Simulation summary

Calculations on ZrSi3CGe3 in R3m with r2SCAN yield a density of states within about 0.2 eV of the Fermi energy of 0.067 states/eV per atom.

With PBEsol, we obtain for TaAsO5 in P4/n a G_Hill of 62.98 GPa, a Young's modulus E in the Hill approximation of 145.4 GPa, an elastic constant C11 of 187.7 GPa, an elastic constant C12 of -39.68 GPa, an elastic constant C13 of 41.32 GPa and an elastic constant C44 of 52.87 GPa.

With vdW-DF-cx, we obtain for Al3InP3Sb in Amm2 a formation energy per atom of -0.31 eV/atom.

With LDA, we obtain for Nb3Se2Te4 in P3m1 (4 GPa) a density of states within about 0.2 eV of the Fermi energy of 0.932 states/eV per atom.

Calculations on Al2CdSeTe3 in P1 (under uniaxial strain of +3% in the [010] direction) with PET-OMat-S (machine-learned potential) yield a cell volume per atom of 32.4 Å³ per atom.

Calculations on Al2ZnAuY in I4mm with PET-MAD-S 1.6 (machine-learned potential) (remark: without LO-TO splitting) yield a top zone-centre optical mode of 310 cm-1.

Calculations on PInO3 in Cmc2_1 with HSE06 yield an electron band mass of 0.48 m₀.

With r2SCAN, we obtain for Mg2Si3GeO10 in P-1 (remark: without LO-TO splitting) a top zone-centre optical mode of 1048 cm-1.

With PBEsol, we obtain for Ga2InB2As5 in R3m (1.5 GPa) (remark: without LO-TO splitting) a top zone-centre optical mode of 638 cm-1.

With PBEsol, we obtain for Nb2AsP in Imm2 a cell volume per atom of 16.3 Å³ per atom.

With MACE-MPA-0 (machine-learned potential), we obtain for Ga2In2P3As in Fmm2 a cell volume per atom of 24.4 Å³ per atom.

In the lab, unstrained SiC (P3m1) shows a volume of 10.33 Å³/atom (diffraction). With r2SCAN+D3(BJ), we obtain for 15R-SiC in R3m (+1.6% biaxial strain in the (11-20) plane) a cell volume per atom of 10.5 Å³ per atom.

With HSE06, we obtain for PbSn2Si5 in P-42m (remark: without LO-TO splitting) a top zone-centre optical mode of 435 cm-1.

With r2SCAN, we obtain for InWV2 in P4/mmm (lattice parameters set to Ti2WIn values) (remark: doubtful) a lowest ω_opt(Γ) (< 0 if imaginary) of 100.3 cm-1.

With AM05, we obtain for Al3Nb3Si2C4 in P-3m1 a density of states within about 0.4 eV of the Fermi energy of 0.327 states/eV per atom.

Calculations on AlSr5 in R32 (lattice parameters set to Sr5Mg values) with PBEsol yield a Drude ħω_p (rms average over x, y and z) of 1.835 eV, a free-carrier plasma energy in the ab plane of 1.688 eV, a ħω_p,c of 2.099 eV, an orientation-averaged ρλ product of 30.22 10⁻¹⁶ Ω m², a product of resistivity and electron mean free path in the ab plane of 37.05 10⁻¹⁶ Ω m² and a bulk resistivity × MFP, c direction of 22.08 10⁻¹⁶ Ω m².

Calculations on TlK2AsCl6 in R3 ((11-20) biaxial strain, ε = +1.6%) with optB88-vdW yield a cell volume per atom of 31.6 Å³ per atom.

Calculations on PSeCl in P3m1 with RPA@r2SCAN yield a formation energy per atom of -0.14 eV/atom.

Calculations on CoNi2Fe3 in C2/m with r2SCAN (remark: doubtful: it relaxed to a cell whose proportions differ from the given one's by over 8%) yield a formation energy per atom of -0.08 eV/atom.

With r2SCAN, we obtain for TiZrHf2O8 in Imm2 a cell volume per atom of 12.1 Å³ per atom.

Calculations on Mg2SeTe in R-3m (under uniaxial strain of +1% in the [1-100] direction) with r2SCAN yield a lowest ω_opt(Γ) (< 0 if imaginary) of 73.86 cm-1, an average κL at room temperature of 2.264 W m-1 K-1, a κ_lat ⊥ c at room temperature of 2.156 W m-1 K-1, a lattice contribution to the c-axis thermal conductivity at room temperature of 2.479 W m-1 K-1 and a mean phonon thermal conductivity κph at room temperature, excluding phonon-isotope scattering of 2.288 W m-1 K-1.

Calculations on AlInCu2O4 in C2/m with evGW0@r2SCAN yield a theoretical minimum direct energy gap of 2.709 eV.

Calculations on RuK2O2Cl4 in I4/mmm with LDA (remark: doubtful) yield an electron band mass of 7.67 m₀.

Calculations on RuAsTe in P2_1/c (under +5.4% shear between [100] and [010]) with PBEsol (remark: without LO-TO splitting) yield a top zone-centre optical mode of 314 cm-1.

Calculations on CdRbSbBr3Cl3 in P1 (under uniaxial strain of -0.8% in the [100] direction) with BLYP yield a cell volume per atom of 39.5 Å³ per atom.

With SevenNet-l3i5 (machine-learned potential), we obtain for CoZnP2O7 in P1 a lowest ω_opt(Γ) (< 0 if imaginary) of 85.96 cm-1.

Calculations on GaAlAsBi in P3m1 with PBEsol yield an elastic constant C44 of 21.77 GPa, a polycrystalline Poisson's ratio ν (Hill average) of 0.292, a polycrystalline longitudinal sound velocity of 3.836 km/s, a vt (polycrystal) of 2.079 km/s and a Debye temperature from elastic constants of 230.0 K.

Calculations on PbSi5C4Ge2 in P3m1 with LAK yield a cell volume per atom of 15.3 Å³ per atom.

With PET-OMAD-S (machine-learned potential), we obtain for InZnCu in F-43m a polycrystalline longitudinal sound velocity of 3.700 km/s, a vt (polycrystal) of 1.571 km/s and a Debye temperature from elastic constants of 203.0 K.

Calculations on Ir4TiHf3 in Imm2 ((100) biaxial strain, ε = -1.5%) with HSE06 yield a lowest ω_opt(Γ) (< 0 if imaginary) of 41.25 cm-1.

Calculations on Ca2RbBO3Br2 in R32 with PBEsol (remark: doubtful) yield a harmonic mean of the directional hole effective masses of 7.459 m₀.

With SevenNet-l3i5 (machine-learned potential), we obtain for MgZn2Nb in P4/mmm a formation energy per atom of -0.07 eV/atom.